Computed values

| Crystal | Symmetry | System | Functional | Remark | Result | experiment |
|---|---|---|---|---|---|---|
| YP | Fm-3m | - | SCAN | - | calculated bandgap energy 0.00 eV | band gap 1.0 eV |
| NaCl-type ScS | - | - | PBEsol | - | near-Fermi-level density of states (DOS, window half-width ≈ 0.2 eV) 0.507 states/eV per atom; mean magnitude of the group velocity on the Fermi surface 7.551 10⁵ m/s; ħω_p (directional average) 6.798 eV; orientation-averaged ρλ product 8.463 10⁻¹⁶ Ω m² | - |
| Na2HgI4 | P-42m | - | PET-OMat-S+D3(BJ) (machine-learned potential) | doubtful: it relaxed to a cell whose proportions differ from the given one's by over 8% | elastic stiffness constant C11 23.27 GPa; elastic stiffness constant C12 7.28 GPa; elastic stiffness constant C13 6.26 GPa; elastic stiffness constant C33 8.35 GPa; elastic stiffness constant C44 0.14 GPa | - |
| antifluorite Li₂Se | - | - | PBEsol | - | hole effective mass (harmonic mean over directions) 0.557 m_e; GH 26.89 GPa; Hill Young's modulus EH 64.28 GPa; elastic stiffness constant C11 68.28 GPa; elastic stiffness constant C12 18.57 GPa | - |
| cubic BAs | - | under 7.5 GPa | PET-OMat-S (machine-learned potential) | - | κl,avg (300 K) 1097 W m-1 K-1; isotropic average of the lattice thermal conductivity tensor at room temperature in the absence of isotopic disorder 1232 W m-1 K-1 | BAs (F-43m) at ambient pressure: thermal conductivity 1320 W/(m K) (295 K) |
| hcp Mg | P6₃/mmc, #194 | under 1 GPa | PBEsol | - | elastic stiffness constant C33 76.73 GPa; elastic stiffness constant C44 20.26 GPa; Hill-averaged Poisson ratio 0.279; longitudinal acoustic velocity (polycrystalline average) 6.211 km s⁻¹; transverse wave speed cT in a polycrystalline solid 3.439 km s⁻¹; Debye temperature (elastic) 407.6 K | Mg (P63/mmc) at ambient pressure: longitudinal speed of sound 5.77 km/s (drawn, annealed), transverse speed of sound 3.1 km/s (293 K), Debye temperature 400 K (calorimetric, low-temperature limit); Mg (hcp, P63/mmc) at ambient pressure: C44 16.7 GPa (single crystal, 298 K), Poisson's ratio 0.28 (298 K); Mg (hexagonal, P63/mmc) at ambient pressure: C33 61.55 GPa (single crystal, 298 K) |
| LiInO₂ | I4₁/amd, #141 | +1% equibiaxial strain in (001) | PBEsol | - | εzz (z normal to the (001) plane) -1.484 % | - |
| wurtzite CdSe | - | under 1 GPa | PET-OMAD-S (machine-learned potential) | without LO-TO splitting | highest-frequency Γ mode without LO–TO splitting 190 cm⁻¹ | - |